formula  space group  case  method  calculated band gap [eV]  lab value
triplatinum tetroxide (Pt₃O₄)  Pm3̄n  -  HSE06  0.00  -
Al₄NP₂As  Pm  -  HSE06  0.42  -
K5AgO2Te  P4/mmm  -  mBJ  3.13  -
wolframite-type MgWO4  P2/c  +1% biaxial strain in the (001) plane  M06-SX  5.56  unstrained MgWO4 (wolframite, P2/c): band gap 4.06 eV (direct, optical absorption)
Ca2AgBiSe4  P2/m  -  HSE06  1.56  -
C4H6N6S3  C2/c  -  LDA  1.84  -
Ge₂PN₃  P2₁  -  evGW0@r²SCAN  1.76  -
B₈P₆SbAs  Amm2  under uniaxial strain of -3.6% in the [001] direction, other dimensions fixed  GLLB-SC  1.01  -
MnRh₂Ga  Fm3̄m  -  HSE06  0.00  -
K₃GaP₂  C2/c  -  r2SCAN  1.63  -
TiSHCl  R3m  -  r²SCAN+D3(BJ)  1.44  -
Ag₂HfSe₃  C2/m  -  TASK  1.47  -
zinc antimonate (ZnSb₂O₆)  C2/m  under 15 GPa  HSE06  2.71  ZnSb2O6 (P42/mnm): optical gap 3.38 eV (the weak onset of a forbidden direct transition, at an unstated temperature, from a Tauc plot, on a single crystal)
Zn₃SnSeTe₃  R3m  -  r2SCAN  0.00  -
HgAsSb  P3m1  +2% biaxial strain parallel to (0001)  HSE06  0.00  -
ordered Cd₀.₄Mg₀.₆S₀.₆Se₀.₄  Imm2  +1.6% biaxial strain parallel to (010)  RS-DDH  3.29  -
BeHgCdS₃  Imm2  constrained to the BeHgZnS₃ lattice  LDA  0.91  -
C₇H₄Br₂O  P2₁/m  -1.5% biaxial strain parallel to (010)  DD-RSH-CAM  3.98  -
CaPbSn₂O₆  P4/mmm  -  HSE06  3.27  -
Zn2Ti2SnO8  C2/m  -  HSE06  4.01  -
ordered Hg₀.₆Zn₀.₄Se₀.₂Te₀.₁S₀.₇  Pm  -  r2SCAN  0.00  -
CS2  Pbcn  -  DD-r²SCANH+SOC  5.70  -
Al3As2Sb  P31m  -  HSE06  1.55  -
VTi₅Al₂  R3̄m  -  HSE06  0.00  -
C₃H₃P₇S₃  P1̄  -  r²SCAN+D3(BJ)  0.00  -
RuF₂Cl₂  Cmmm  constrained to the RuF₂Br₂ lattice  MS-PBEl  1.18  -
FeCoB₂  Amm2  +2% biaxial strain parallel to (100)  PBEsol  0.00  -
ruthenium triiodide (RuI₃)  P6₃/mcm  shear strain of +4.5% between the [0001] and [11̄00] directions  HSE06+D3(BJ)  0.00  -
TaIr₅  C2/m  constrained to the TaPt₅ lattice  PBEsol  0.00  -
Al₃GaBP₅  Cm  uniaxial strain ∥ [001]: -1%  r2SCAN  1.28  -
Hg₂ZnSTe₂  I4̄m2  -  LDA  0.00  -
B6As5Sb  Cm  -  HSE12s  1.45  -